First-principles data

Zr4Zn3Al in P4/mmm, (110) surface, 6.5 Å film by r²SCAN+SOC → WF 3.86 eV
HfTiVTa2C5 in Pm by r²SCAN+SOC → N(E) within ~0.4 eV of EF 0.312 states/eV per atom
Fe2Co2Al7 in C2/m, (100) surface, 8.9 Å film by DFT-r2SCAN → WF 4.02 eV
RuCo2Ni3Al6 in P2/m, In(Al) (site 2 of 3), 4.17% In by DFT-PBEsol → lattice constant a 6.343 Å, b-axis lattice constant 2.946 Å, c-axis lattice parameter 8.082 Å, mean dopant–neighbour distance over the 14 closest atoms 2.729 Å, change in cell volume per atom 1.255 %
ordered Mg0.5Zn0.5O in P-4m2, (100) surface, 11.3 Å film by HISS → theoretical Eg 4.38 eV [measured: Mg0.5Zn0.5O (alloy): band gap = 4.5 eV (film)]
Sc5GaN6 in Pmmm, neutral Sc vacancy (site 2 of 3), 48-atom cell by DFT-r2SCAN (remark: doubtful: the moment doesn't fit the electron count, so bands are partly filled on this k-mesh) → total spin moment per cell 1.218 Bohr magnetons, maximum spin magnetic moment on a single atom 0.225 Bohr magnetons
zincblende beryllium telluride, S(Te), 1 in 27 by DFT-r2SCAN → energy of substitution -0.89 eV
LiV3O8 (lithium trivanadate) in P21/m, Ge(V) (5-fold site), 1 in 12 by DFT-HSE06 → lattice constant a 6.747 Å, b-axis lattice constant 3.553 Å, c-axis lattice parameter 11.81 Å, mean dopant–neighbour distance over the 5 closest atoms 1.830 Å, change in cell volume per atom 0.143 %
La4Ti3O12 in R-3, Ta(Ti) (site 2 of 2), 1 in 6 by DFT-r2SCAN → lattice constant a 5.588 Å, c-axis lattice parameter 26.30 Å, mean dopant–neighbour distance over the 6 closest atoms 1.990 Å, change in cell volume per atom 1.262 %
Pd6NiAl2 in Fmmm, (010) surface, 10.3 Å film by DFT-HSE06 → theoretical Eg 0.00 eV
Mg3V2O8 (magnesium orthovanadate) in Cmce, Ti(V), 1 in 4 by r²SCAN+rVV10 → energy of substitution 1.01 eV
Ta4AlSi in I422 by DFT-HSE06 (remark: doubtful: it includes the strain energy of another functional's geometry) → formation enthalpy -0.47 eV atom⁻¹
Cu2ZnAlTe4 in I-42m, Cl substituting for Te, 1 in 16 by HSEsol → N(E) within ~0.4 eV of EF 0.312 states/eV per atom
ordered CsMg0.5Cd0.5P in P-4m2, Sb(Cd), 1 in 8 by DFT-HSE06 → theoretical maximum bandgap in the neighbourhood of the Fermi energy 0.835 eV, theoretical gap between the highest occupied and lowest unoccupied levels 0.000 eV
RbHgSbSe3 in P21/c, (001) surface, 12.6 Å film by HISS → theoretical Eg 2.25 eV [measured: bulk RbHgSbSe3 (P21/c): band gap = 1.7 eV (powder, diffuse reflectance)]
Mg2ZrRh in F-43m, In(Mg) (next to 4 Mg and 4 Zr), 1 in 16 by DFT-HSE06 → N(E) within ~0.4 eV of EF 0.667 states/eV per atom
SrMg2As2 in P-3m1, (11-20) surface, 13.2 Å film by vdW-DF-cx → E_vac − E_VBM 4.05 eV
V2Pd3 in Cmcm, (100) surface, 13.5 Å film by DFT-PBEsol → net spin moment 0.27 Bohr magnetons per atom
Sn2As2Se5 in P-3m1, S(Se) (next to 3 As), 1 in 20 by r²SCAN+rVV10 (remark: doubtful: the cells may differ in a second way, such as a distortion that only some of them made, so their differences needn't come from the stated change) → c-axis lattice parameter 16.32 Å, change in cell volume per atom -0.089 %
FeNi4Al3 in Cmmm by DFT-HSE06 (remark: not the ground state; doubtful: it includes the strain energy of another functional's geometry) → formation enthalpy -0.56 eV atom⁻¹
ordered Zr0.75Hf0.25O2 in Pmm2, neutral Hf(i), 24-atom cell, from the pure elements by MACE-MPA-0+D3(BJ) (machine-learned potential) → defect formation energy 3.46 eV
SrCa2ZnO4 in Cmcm, Al substituting for Zn, 1 in 4 by PET-MAD-S 1.6 (machine-learned potential) → energy of substitution -2.23 eV
K2TlGaF6 in R-3, S substituting for F, 1 in 18 by DFT-r2SCAN → total spin moment per cell 1 Bohr magnetons, maximum spin magnetic moment on a single atom 0.497 Bohr magnetons
RuRh in P-3m1, (10-11) surface, 9.0 Å film by r²SCAN+SOC → WF 4.65 eV